Task: estimate the MACE-MPA-0 (machine-learned potential) result for monoclinic Cr3Se4 (C2/m) (+2% uniaxial strain along [010]).
Answer: volume 20.4 Å³ per atom

Task: estimate the PET-OMAD-S (machine-learned potential) result for the Ta-W-Cu-Al compound TaW2CuAl7 (Cm) (remark: without LO-TO splitting).
Answer: highest zone-center phonon frequency 383 cm⁻¹

Q: What does r2SCAN+rVV10 give for the strontium scandium tantalum oxide Sr2ScTaO6 (P4/mmm)?
A: The hole mass (harmonic mean over directions) is 1.456 m_e.

Task: estimate the SevenNet-l3i5+D3(BJ) (machine-learned potential) result for Ga4Se3S (P3m1) (-1.2% biaxial strain in the (0001) plane).
Answer: lowest optical phonon at the zone centre (negative if imaginary) 16.86 cm⁻¹

Task: estimate the GGA-PBEsol result for Ba2LaNbO6 (C2/m).
Answer: static dielectric constant 48.7
Measurements on it find a static permittivity of 45 (Hakki-Coleman resonator).

Task: estimate the Tersoff (force field) result for SiGe (R-3m) (-2% uniaxial strain along [11-20]).
Answer: energy relative to the unstrained cell 3.859 meV/atom and uniaxial stress, positive in tension -2.871 GPa

Task: estimate the GGA-PBE result for CsGaOS (Pmm2) (on the lattice of CsGaOSe).
Answer: density of states within about 0.2 eV of the Fermi level 0.087 states/eV per atom

Task: estimate the GGA-PBEsol result for body-centered cubic Ta (at 4 GPa).
Answer: density of states within about 0.2 eV of the Fermi level 1.280 states/eV per atom, mean Fermi velocity 6.287 10⁵ m/s and melting point 3270 K
In the lab, Ta (cubic, Im-3m) at ambient pressure shows a melting point of 3269 K.

Task: estimate the PBEsol+D3(BJ) result for Cd2I3Cl (R-3m) (+1.6% biaxial strain in the (0001) plane, other dimensions held) (remark: doubtful).
Answer: hole mass (harmonic mean over directions) 0.691 m_e

Task: estimate the DFT-LDA result for Si2SnGe (P-4m2).
Answer: elastic Debye temperature 375.9 K

Q: What does GGA-PBEsol give for rocksalt ZrC (Fm-3m)?
A: The lattice constant a is 4.672 Å, the density is 6.726 g/cm³ and the mean distance to the nearest neighbour is 2.336 Å.
When it is measured, a = 4.7 Å and the density is 6.56 g/cm³ (cubic, theoretical).

Q: What does PET-MAD-S 1.6 (machine-learned potential) give for Ba2Hf2N3H3 (P-4m2) (remark: without LO-TO splitting)?
A: The highest zone-center phonon frequency is 1148 cm⁻¹.

Q: What does MACE-MPA-0 (machine-learned potential) give for the Li-Ag compound LiAg2 (P-62m) (-2.4% uniaxial strain along [1-100])?
A: The energy relative to the unstrained cell is 1.830 meV/atom and the uniaxial stress, positive in tension is -1.425 GPa.

Task: estimate the GGA-PBEsol result for the ruthenium platinum palladium silicide RuPtPd4Si6 (I-42m).
Answer: formation energy -0.22 eV per atom

Task: estimate the DFT-LDA result for the indium aluminum gallium nitride InAl4GaN6 (P3m1) (+1% biaxial strain in the (10-10) plane).
Answer: lattice constant c 15.62 Å, density 4.603 g/cm³, mean distance to the nearest neighbour 1.911 Å, shortest distance from In to its first shell of neighbours 2.056 Å, longest distance from In to its first shell of neighbours 2.182 Å and strain normal to the (10-10) plane -0.672 %

Task: estimate the SevenNet-l3i5 (machine-learned potential) result for brownmillerite Sr2In2O5 (Ima2) (-2% uniaxial strain along [001]).
Answer: volume 16.0 Å³ per atom
When unstrained Sr2In2O5 (Ima2) is measured, the volume is 15.46 Å³/atom (diffraction).